| Compound | Space group | System | Method | Remark | Ionization potential (IP) [eV] | observed |
|---|---|---|---|---|---|---|
| ferroelectric orthorhombic hafnia (100) surface | - | 7.8 Å thick | GGA-PBEsol | doubtful: the cells may differ in a second way, such as a distortion that only some of them made, so their differences needn't come from the stated change | 7.2 | - |
| rutile titania (110) surface | P42/mnm | 13.0 Å thick | PW91 | - | 7.4 | ionisation energy 7.67 eV (single crystal, (110) face, UPS work function plus XPS valence-band edge) |
| Al2NP | P3m1 | (11-20) surface, 3.5 Å film | r²SCAN | - | 6.0 | - |
| gallium antimonide | - | (110)-oriented film, ~9 Å thick, outermost Sb replaced by As | HSE06@PBE | - | 5.0 | - |